DFT results

| formula | space group | case | measured | functional | result |
|---|---|---|---|---|---|
| Ge2Mo5Ru | P-4m2 | - | - | DFT-r2SCAN | ρ_calc 10.16 g/cm³; mean NN distance 2.518 Å; lattice parameter along the a axis 4.908 Å; lattice parameter c 4.927 Å; mean distance d_avg of the 14 nearest atoms from the Mo site 2.856 Å |
| GaAlB2As4 | P1 | - | - | DFT-HSE06 | ρ_calc 4.798 g/cm³; mean NN distance 2.186 Å; lattice parameter along the a axis 7.401 Å; unit-cell parameter b 7.410 Å; lattice parameter c 7.411 Å |
| Bi3Mg2RbZn2 | R-3m | - | - | DFT-r2SCAN | ρ_calc 5.947 g/cm³; mean NN distance 2.923 Å; lattice parameter along the a axis 4.638 Å; lattice parameter c 40.10 Å; mean distance d_avg of the 6 nearest atoms from the Rb site 3.745 Å |
| NiSc4 | I4/m | - | - | DFT-r2SCAN | ρ_calc 3.735 g/cm³; mean NN distance 2.727 Å; lattice parameter along the a axis 8.046 Å; lattice parameter c 3.276 Å; mean distance d_avg of the 8 nearest atoms from the Ni site 2.727 Å |
| MnRh2Se4 | C2/m | - | - | DFT-r2SCAN | ρ_calc 6.874 g/cm³; mean NN distance 2.528 Å; lattice parameter along the a axis 13.08 Å; unit-cell parameter b 3.754 Å; lattice parameter c 6.538 Å; lattice parameter β (conventional cell) 119.8 ° |
| cesium tin(IV) iodide double perovskite | - | - | a = 11.628 Å (cubic vacancy-ordered perovskite, powder XRD) | DFT-r2SCAN | ρ_calc 4.588 g/cm³; mean NN distance 3.174 Å; lattice parameter along the a axis 11.84 Å; mean distance d_avg of the 6 nearest atoms from the Sn site 2.885 Å |
| IrPt7 | Fm-3m | - | - | DFT-PBEsol | ρ_calc 21.71 g/cm³; mean NN distance 2.762 Å; lattice parameter along the a axis 7.812 Å; mean distance d_avg of the 12 nearest atoms from the Ir site 2.762 Å |
| Sr2YRuO6 (strontium yttrium ruthenate) | P4/mmm | - | - | DFT-r2SCAN | ρ_calc 5.383 g/cm³; mean NN distance 2.183 Å; lattice parameter along the a axis 4.159 Å; lattice parameter c 8.226 Å; mean distance d_avg of the 6 nearest atoms from the Y site 2.132 Å |
| Ge4InLa4Sn | P4/m | - | - | DFT-r2SCAN | ρ_calc 6.768 g/cm³; mean NN distance 2.886 Å; lattice parameter along the a axis 7.706 Å; lattice parameter c 4.460 Å; mean distance d_avg of the 4 nearest atoms from the In site 3.074 Å |
| BiO2S3SbSr2 | P-1 | P-1 ordered phase, 60% dissimilar pairs | - | DFT-r2SCAN | ρ_calc 5.166 g/cm³; mean NN distance 2.322 Å; lattice parameter along the a axis 6.835 Å; unit-cell parameter b 7.918 Å; lattice parameter c 8.210 Å |
| SeTe5Zn6 | C2/m | - | - | DFT-r2SCAN | ρ_calc 6.739 g/cm³; mean NN distance 2.743 Å; lattice parameter along the a axis 6.935 Å; unit-cell parameter b 12.04 Å; lattice parameter c 6.946 Å; lattice parameter β (conventional cell) 109.6 ° |
| Ba2IrInO6 | C2/m | - | - | DFT-PBEsol | ρ_calc 8.169 g/cm³; mean NN distance 2.141 Å; lattice parameter along the a axis 10.04 Å; unit-cell parameter b 5.788 Å; lattice parameter c 5.817 Å; lattice parameter β (conventional cell) 125.4 ° |
| InN3W | Pmc21 | - | - | DFT-PBEsol | ρ_calc 9.180 g/cm³; mean NN distance 1.943 Å; lattice parameter along the a axis 3.569 Å; lattice parameter c 5.680 Å; mean distance d_avg of the 8 nearest atoms from the In site 2.543 Å |
| C3H6S | P21/c | - | - | r2SCAN+D3(BJ) | ρ_calc 1.243 g/cm³; mean NN distance 1.147 Å; lattice parameter along the a axis 10.02 Å; unit-cell parameter b 4.054 Å; lattice parameter c 10.03 Å; lattice parameter β (conventional cell) 103.4 ° |
| IrLaO6Sb | P312 | - | - | DFT-r2SCAN | ρ_calc 7.244 g/cm³; mean NN distance 2.055 Å; lattice parameter along the a axis 5.304 Å; lattice parameter c 5.164 Å; mean distance d_avg of the 6 nearest atoms from the Ir site 2.016 Å |
| CoFe2Ni4 | Imm2 | - | - | DFT-PBEsol | ρ_calc 9.053 g/cm³; mean NN distance 2.452 Å; lattice parameter along the a axis 2.453 Å; unit-cell parameter b 3.499 Å; lattice parameter c 17.33 Å; mean distance d_avg of the 12 nearest atoms from the Co site 2.463 Å |
| InGa5P2Sb4 | P3m1 | - | - | DFT-r2SCAN | ρ_calc 5.216 g/cm³; mean NN distance 2.539 Å; lattice parameter along the a axis 4.213 Å; lattice parameter c 20.97 Å; mean distance d_avg of the 4 nearest atoms from the Sb site 2.653 Å |
| CoB | P-6m2 | - | CoB (Pnma): density = 7.25 g/cm³ (single crystal, 291 K, specific gravity) | DFT-r2SCAN | ρ_calc 7.076 g/cm³; mean NN distance 2.021 Å; lattice parameter along the a axis 2.748 Å; lattice parameter c 2.503 Å; mean distance d_avg of the 6 nearest atoms from the Co site 2.021 Å |
| NiPt3Se4 | Fmmm | - | - | DFT-r2SCAN | ρ_calc 9.542 g/cm³; mean NN distance 2.374 Å; lattice parameter along the a axis 7.153 Å; unit-cell parameter b 7.331 Å; lattice parameter c 12.74 Å; mean distance d_avg of the 4 nearest atoms from the Se site 2.412 Å |
| F6InPd | P21/c | - | - | DFT-r2SCAN | ρ_calc 5.012 g/cm³; mean NN distance 2.024 Å; lattice parameter along the a axis 7.520 Å; unit-cell parameter b 5.188 Å; lattice parameter c 5.739 Å; lattice parameter β (conventional cell) 97.21 ° |
| Mg6O8Ti | Fm-3m | under uniaxial strain of +1% in the [001] direction | - | DFT-HSE06 | ρ_calc 3.558 g/cm³; mean NN distance 2.029 Å; shortest Mg nearest-neighbour distance 2.100 Å; distance from Mg to its farthest first-shell neighbor 2.133 Å; average transverse strain -0.260 % |
| CoF4Pb | C2/m | - | - | DFT-r2SCAN | ρ_calc 6.387 g/cm³; mean NN distance 2.060 Å; unit-cell parameter b 5.649 Å; lattice parameter c 5.533 Å; mean distance d_avg of the 4 nearest atoms from the Co site 1.972 Å |
| RuCo7 | P-6m2 | - | - | DFT-r2SCAN | ρ_calc 9.560 g/cm³; mean NN distance 2.484 Å; lattice parameter along the a axis 5.024 Å; lattice parameter c 4.082 Å; mean distance d_avg of the 12 nearest atoms from the Ru site 2.517 Å |
| Au6BiSn | Pmm2 | - | - | DFT-PBEsol | ρ_calc 15.90 g/cm³; mean NN distance 2.868 Å; lattice parameter along the a axis 4.557 Å; unit-cell parameter b 5.877 Å; lattice parameter c 5.886 Å; mean distance d_avg of the 12 nearest atoms from the Sn site 3.104 Å |
| GeOs4P3Sr2 | Amm2 | - | - | DFT-r2SCAN | ρ_calc 9.899 g/cm³; mean NN distance 2.524 Å; lattice parameter along the a axis 5.852 Å; unit-cell parameter b 5.851 Å; lattice parameter c 10.79 Å; mean distance d_avg of the 4 nearest atoms from the Os site 2.361 Å |
| BaTiTe3 | P3m1 | - | - | DFT-r2SCAN | ρ_calc 5.540 g/cm³; mean NN distance 2.967 Å; lattice parameter along the a axis 4.928 Å; lattice parameter c 8.096 Å; average distance from the Te site to its first coordination shell 3.172 Å |
| CdO8S2Sr | R-3 | - | - | DFT-r2SCAN | ρ_calc 4.325 g/cm³; mean NN distance 1.656 Å; lattice parameter along the a axis 4.913 Å; lattice parameter c 21.60 Å; mean distance d_avg of the 6 nearest atoms from the Cd site 2.309 Å |
| In3O4V | Imm2 | - | - | DFT-PBEsol | ρ_calc 5.326 g/cm³; mean NN distance 1.973 Å; lattice parameter along the a axis 5.737 Å; unit-cell parameter b 7.646 Å; lattice parameter c 6.530 Å; average distance from the In site to its first coordination shell 2.460 Å |
| Br2IPbTl | Cmc21 | - | - | DFT-HSE06 | ρ_calc 6.041 g/cm³; mean NN distance 3.118 Å; lattice parameter along the a axis 4.544 Å; unit-cell parameter b 15.09 Å; lattice parameter c 11.20 Å; mean distance d_avg of the 8 nearest atoms from the Tl site 3.593 Å |
| Ga2SrZn2 | P4/nmm | - | - | DFT-r2SCAN | ρ_calc 5.888 g/cm³; mean NN distance 2.716 Å; lattice parameter along the a axis 4.308 Å; lattice parameter c 10.88 Å; average distance from the Zn site to its first coordination shell 2.589 Å |
| Ga6In2N | Fm-3m | - | - | DFT-PBEsol | ρ_calc 6.570 g/cm³; mean NN distance 2.377 Å; lattice parameter along the a axis 8.747 Å; average distance from the Ga site to its first coordination shell 2.172 Å |
| ordered RhAl0.625Ga0.375 | R3 | - | - | DFT-r2SCAN | ρ_calc 8.761 g/cm³; mean NN distance 2.509 Å; lattice parameter along the a axis 6.794 Å; lattice parameter c 16.61 Å |